Simulation summary

RbLaS₂ (space group R-3m), neutral S vacancy (VS), 28-atom cell | r²SCAN (remark: doubtful: the moment doesn't fit the electron count, so bands are partly filled on this k-mesh) | calculated max. energy gap near E_F: 2.083 eV | calculated electronic gap between occupied and empty levels: 0.000 eV [experiment: RbLaS2 (R-3m): band gap 3.84 eV (doped, band edge in photoluminescence excitation)]
Y₆AsBi₅ (space group C2/m) | r²SCAN | calculated density: 7.533 g/cc | nearest-neighbor distance averaged over all atoms: 3.049 Å | unit-cell parameter a: 7.649 Å | lattice parameter b: 13.23 Å | c-axis length: 7.640 Å | conventional unit-cell parameter β: 109.5 deg
MnCo₂Pb (space group Fm-3m) | SevenNet-0 (machine-learned potential) | atomic volume: 14.2 Å³/atom
Zn2SeTe (space group I-42d), (110) surface, 10.4 Å film | GGA-PBEsol | ionization potential: 5.40 eV